Calculated properties

crystal	symmetry	case	method	result	measured
beryllium monoxide (BeO)	P42/mnm, no. 136	-	PET-OMAD-S (machine-learned potential)	arithmetic mean of the Voigt and Reuss shear moduli 115.5 GPa; VRH-averaged elastic modulus E 290.1 GPa; E − EWZ 17.27 meV/atom; Poisson's ratio (Voigt–Reuss–Hill average) 0.257; longitudinal acoustic velocity (polycrystalline average) 11.02 km s⁻¹; polycrystalline transverse sound velocity 6.304 km s⁻¹	BeO (P63mc): shear modulus 161.8 GPa (polycrystal, 298 K), longitudinal speed of sound 11720 m/s (ceramic, 99.5% pure, density 2.86 g/cm3, acoustic microscopy pulse echo), transverse speed of sound 7280 m/s, or 7.28 km/s (porosity 0.006); BeO (hexagonal, P63mc): Poisson's ratio 0.26 (ceramic, 99.5% pure); BeO (wurtzite, P63mc): Young's modulus 350 GPa (ceramic)
vacancy-ordered double perovskite cesium hexabromostannate(IV)	-	-	DFT (PBEsol)	arithmetic mean of the Voigt and Reuss shear moduli 6.16 GPa; VRH-averaged elastic modulus E 15.60 GPa; C11 16.91 GPa; C12 8.15 GPa; C44 7.75 GPa; maximum phonon frequency at Γ (simulation cell) 205.9 cm^-1	-
TiN	Fm-3m	on the lattice of TiC	PET-OMAD-S (machine-learned potential)	arithmetic mean of the Voigt and Reuss shear moduli 135.2 GPa; VRH-averaged elastic modulus E 327.3 GPa; C11 408.3 GPa; C12 78.85 GPa; C44 118.4 GPa; Poisson's ratio (Voigt–Reuss–Hill average) 0.211	unstrained TiN (Fm-3m): shear modulus 176.2 GPa, Young's modulus 440 GPa, Poisson's ratio 0.22 (ceramic); unstrained TiN (cubic, Fm-3m): C11 625 GPa, C12 165 GPa, C44 163 GPa
zinc-blende GaSb	F-43m	-	DFT (PBEsol)	arithmetic mean of the Voigt and Reuss shear moduli 30.82 GPa; VRH-averaged elastic modulus E 77.09 GPa; C11 80.72 GPa; C12 36.94 GPa; C44 38.76 GPa; Poisson's ratio (Voigt–Reuss–Hill average) 0.251	shear modulus 35.4 GPa (zincblende, isotropic polycrystal average), Young's modulus 76 GPa (sphalerite), C11 88.34 GPa (single crystal, 300 K), C12 40.23 GPa (single crystal, 300 K), C44 43.22 GPa (single crystal, 300 K), Poisson's ratio 0.248 (isotropic average of measured elastic constants)
FeSi-type RuSi	P213	-	PET-OMAD-S (machine-learned potential)	arithmetic mean of the Voigt and Reuss shear moduli 90.76 GPa; VRH-averaged elastic modulus E 237.0 GPa; C11 285.2 GPa; C12 162.5 GPa; C44 118.0 GPa; Poisson's ratio (Voigt–Reuss–Hill average) 0.306	-
TiNb2	P-3m1, no. 164	at the lattice parameters of TiW2	MACE-MPA-0 (machine-learned potential)	arithmetic mean of the Voigt and Reuss shear moduli 32.53 GPa; VRH-averaged elastic modulus E 93.50 GPa; C11 292.2 GPa; C12 234.0 GPa; C13 228.3 GPa; C33 275.5 GPa	-
ruthenium diselenide (RuSe2)	Pa-3, no. 205	pressure: 3 GPa	PET-OMAD-S (machine-learned potential)	arithmetic mean of the Voigt and Reuss shear moduli 105.8 GPa; VRH-averaged elastic modulus E 260.5 GPa; C11 339.3 GPa; C12 71.93 GPa; C44 90.50 GPa; Poisson's ratio (Voigt–Reuss–Hill average) 0.230	-
ordered PbTe0.5Se0.5	P4/mmm, no. 123	-	GFN1-xTB (tight binding)	arithmetic mean of the Voigt and Reuss shear moduli 48.01 GPa; VRH-averaged elastic modulus E 123.6 GPa; Poisson's ratio (Voigt–Reuss–Hill average) 0.288; longitudinal acoustic velocity (polycrystalline average) 4.199 km s⁻¹; polycrystalline transverse sound velocity 2.293 km s⁻¹; elastic Debye temperature θD 250.0 K	-
In3STe2	P-3m1	-	PET-OMAD-S (machine-learned potential)	arithmetic mean of the Voigt and Reuss shear moduli 17.13 GPa; VRH-averaged elastic modulus E 46.15 GPa; C11 73.37 GPa; C12 40.98 GPa; C13 39.84 GPa; C33 65.61 GPa	-
GaAlN2	P3m1	-	DFT (PBEsol)	arithmetic mean of the Voigt and Reuss shear moduli 112.4 GPa; VRH-averaged elastic modulus E 283.1 GPa; C11 362.0 GPa; C12 132.3 GPa; C13 97.92 GPa	-
ordered Mo0.5W0.5C	P-3m1, no. 164	-	PET-OMAD-S (machine-learned potential)	arithmetic mean of the Voigt and Reuss shear moduli 249.5 GPa; VRH-averaged elastic modulus E 607.6 GPa; C11 607.1 GPa; C12 188.3 GPa; C13 217.4 GPa; C33 803.1 GPa	-
B3AlP4	P3m1	-	PET-OMAD-S (machine-learned potential)	arithmetic mean of the Voigt and Reuss shear moduli 84.98 GPa; VRH-averaged elastic modulus E 208.6 GPa; C11 226.7 GPa; C12 61.45 GPa; C13 61.14 GPa; C33 347.6 GPa	-
Y2ScInN4	R-3m, no. 166	-	PET-OMAD-S (machine-learned potential)	arithmetic mean of the Voigt and Reuss shear moduli 101.4 GPa; VRH-averaged elastic modulus E 253.2 GPa; C11 323.7 GPa; C12 100.0 GPa; C13 87.90 GPa; C33 311.5 GPa	-
CdZnSeTe	P3m1, no. 156	-	PET-OMAD-S (machine-learned potential)	arithmetic mean of the Voigt and Reuss shear moduli 17.61 GPa; VRH-averaged elastic modulus E 47.00 GPa; C11 68.18 GPa; C12 35.87 GPa; C13 32.09 GPa; C33 92.79 GPa	-
Nowotny–Juza lithium zinc phosphide	-	-	DFT (PBEsol)	arithmetic mean of the Voigt and Reuss shear moduli 55.10 GPa; VRH-averaged elastic modulus E 131.1 GPa; C11 135.2 GPa; C12 38.17 GPa; C44 60.00 GPa; Poisson's ratio (Voigt–Reuss–Hill average) 0.190	-
chalcopyrite zinc germanium diarsenide	-	-	DFT (PBEsol)	arithmetic mean of the Voigt and Reuss shear moduli 39.95 GPa; VRH-averaged elastic modulus E 100.3 GPa; C11 104.8 GPa; C12 50.22 GPa; C13 50.41 GPa	-
LiScS2	R-3m, no. 166	uniaxial strain ∥ [1-100]: +1.5%	DFT (PBEsol)	arithmetic mean of the Voigt and Reuss shear moduli 39.12 GPa; VRH-averaged elastic modulus E 95.67 GPa; elastic strain energy 1.448 meV/atom; uniaxial stress (+ tensile, − compressive) 1.847 GPa; Poisson's ratio (Voigt–Reuss–Hill average) 0.223	-
lithium fluoride (LiF)	-	pressure: 15 GPa	DFT (PBE)	arithmetic mean of the Voigt and Reuss shear moduli 76.12 GPa; VRH-averaged elastic modulus E 189.9 GPa; C11 230.4 GPa; C12 72.64 GPa; C44 74.32 GPa	LiF (Fm-3m) at ambient pressure: shear modulus 49 GPa, Young's modulus 91 GPa, C44 62.9 GPa (single crystal, Brillouin scattering); LiF (NaCl structure, Fm-3m) at ambient pressure: C11 113.55 GPa (single crystal, 298 K, adiabatic, ultrasonic); LiF (cubic, Fm-3m) at ambient pressure: C12 42 GPa (single crystal, 298 K)
beryllium molybdate (BeMoO4)	I-4, no. 82	-	DFT (PBEsol)	arithmetic mean of the Voigt and Reuss shear moduli 27.16 GPa; VRH-averaged elastic modulus E 73.35 GPa; C11 123.5 GPa; C12 50.49 GPa; C13 70.17 GPa	-
Heusler HfCu2Al	Fm-3m, no. 225	-	PET-OMAD-S (machine-learned potential)	arithmetic mean of the Voigt and Reuss shear moduli 42.53 GPa; VRH-averaged elastic modulus E 115.3 GPa; C11 167.5 GPa; C12 116.3 GPa; C44 59.74 GPa; Poisson's ratio (Voigt–Reuss–Hill average) 0.356	-
wurtzite ZnO	P63mc	at 4 GPa	DFT (PBEsol)	arithmetic mean of the Voigt and Reuss shear moduli 36.02 GPa; VRH-averaged elastic modulus E 100.7 GPa; C11 215.4 GPa; C12 146.5 GPa; C13 132.3 GPa	ZnO (hexagonal, P63mc) at ambient pressure: C11 207 GPa (single crystal, 293 K, ultrasonic); ZnO (wurtzite, P63mc) at ambient pressure: shear modulus 45 GPa, Young's modulus 124 GPa (Voigt average from measured single-crystal stiffnesses); ZnO (zincite, P63mc) at ambient pressure: C12 120 GPa (single crystal, 298 K), C13 104 GPa (single crystal, 298 K)
BN	F-43m	-	rev-vdW-DF2	arithmetic mean of the Voigt and Reuss shear moduli 383.4 GPa; VRH-averaged elastic modulus E 858.0 GPa; E − EWZ -19.00 meV/atom; Poisson's ratio (Voigt–Reuss–Hill average) 0.119; estimated Vickers hardness (empirical correlation) 57.90 GPa	shear modulus 409 GPa (cubic, isotropic average), Young's modulus 850 GPa (cubic, polycrystal, bulk, 100 nm indent depth, nanoindentation), Poisson's ratio 0.12 (cubic), Vickers hardness 66 GPa
NbW2	I4/mmm, no. 139	-	PET-OMAD-S (machine-learned potential)	arithmetic mean of the Voigt and Reuss shear moduli 90.85 GPa; VRH-averaged elastic modulus E 242.2 GPa; C11 373.6 GPa; C12 179.5 GPa; C13 178.6 GPa; C33 354.9 GPa	-
L12 Pd3Pt	Pm-3m	-	DFT (PBEsol)	arithmetic mean of the Voigt and Reuss shear moduli 60.96 GPa; VRH-averaged elastic modulus E 168.0 GPa; maximum phonon frequency at Γ (simulation cell) 227.5 cm^-1; Poisson's ratio (Voigt–Reuss–Hill average) 0.378; longitudinal acoustic velocity (polycrystalline average) 4.616 km s⁻¹; polycrystalline transverse sound velocity 2.045 km s⁻¹	-
NiCuAl	Imm2, no. 44	-	PET-OMAD-S (machine-learned potential)	arithmetic mean of the Voigt and Reuss shear moduli 55.65 GPa; VRH-averaged elastic modulus E 148.8 GPa; Poisson's ratio (Voigt–Reuss–Hill average) 0.337; longitudinal acoustic velocity (polycrystalline average) 5.668 km s⁻¹; polycrystalline transverse sound velocity 2.809 km s⁻¹; elastic Debye temperature θD 413.4 K	-
YCu	Pm-3m, no. 221	-	PET-OMAD-S (machine-learned potential)	arithmetic mean of the Voigt and Reuss shear moduli 33.67 GPa; VRH-averaged elastic modulus E 87.45 GPa; C11 111.9 GPa; C12 52.62 GPa; C44 36.68 GPa; maximum phonon frequency at Γ (simulation cell) 167.6 cm^-1	C11 113.4 GPa (300 K, experiment quoted from Morris et al. 2004), C12 47.7 GPa, C44 31.9 GPa
TaNb2C3	P-3m1	-	PET-MAD-S 1.6 (machine-learned potential)	arithmetic mean of the Voigt and Reuss shear moduli 129.9 GPa; VRH-averaged elastic modulus E 329.8 GPa; C11 403.4 GPa; C12 129.2 GPa; C13 180.5 GPa; C33 352.8 GPa	-
antifluorite dilithium sulfide	-	-	DFT (PBE)	arithmetic mean of the Voigt and Reuss shear moduli 33.08 GPa; VRH-averaged elastic modulus E 78.07 GPa; C11 84.21 GPa; C12 18.89 GPa; C44 33.36 GPa; Poisson's ratio (Voigt–Reuss–Hill average) 0.180	-
Ru2RhNi	P3m1, no. 156	-	MACE-MPA-0 (machine-learned potential)	arithmetic mean of the Voigt and Reuss shear moduli 136.9 GPa; VRH-averaged elastic modulus E 350.3 GPa; C11 505.9 GPa; C12 180.7 GPa; C13 150.1 GPa; C33 422.3 GPa	-
Y3TiN4	Pm-3m, no. 221	-	PET-OMAD-S (machine-learned potential)	arithmetic mean of the Voigt and Reuss shear moduli 139.6 GPa; VRH-averaged elastic modulus E 329.1 GPa; maximum phonon frequency at Γ (simulation cell) 511.1 cm^-1; Poisson's ratio (Voigt–Reuss–Hill average) 0.178; longitudinal acoustic velocity (polycrystalline average) 7.784 km s⁻¹; polycrystalline transverse sound velocity 4.871 km s⁻¹	-
rock-salt sodium bromide	Fm-3m, no. 225	pressure: 4 GPa	PET-OMAD-S (machine-learned potential)	arithmetic mean of the Voigt and Reuss shear moduli 16.81 GPa; VRH-averaged elastic modulus E 43.95 GPa; C11 85.68 GPa; C12 14.27 GPa; C44 9.60 GPa; Poisson's ratio (Voigt–Reuss–Hill average) 0.308	NaBr (Fm-3m) at ambient pressure: shear modulus 11.6 GPa, Young's modulus 29 GPa; NaBr (NaCl type, Fm-3m) at ambient pressure: C11 39.7 GPa (single crystal, 298 K), C44 9.9 GPa (single crystal, 298 K); NaBr (cubic, Fm-3m) at ambient pressure: Poisson's ratio 0.26 (293 K, polycrystal average from single-crystal data); NaBr (rock-salt, Fm-3m) at ambient pressure: C12 9.7 GPa (single crystal, 293 K)
Nb3Al5	P4/mmm	-	PET-OMat-S (machine-learned potential)	arithmetic mean of the Voigt and Reuss shear moduli 59.78 GPa; VRH-averaged elastic modulus E 156.5 GPa; C11 181.4 GPa; C12 148.5 GPa; C13 92.13 GPa; C33 201.6 GPa	-